According to LAK, Sr3CdIn2Al6Sb3 (P31m) has a calculated energy band gap of 0.00 eV. At the optB86b-vdW level, the (110) surface of rock-salt RbH (Fm-3m) (12.6 Å film) shows a calculated energy band gap of 1.92 eV. Experiment gives bulk RbH (Fm-3m) an optical gap of 4.91 eV (at an unstated temperature, by optical transmission).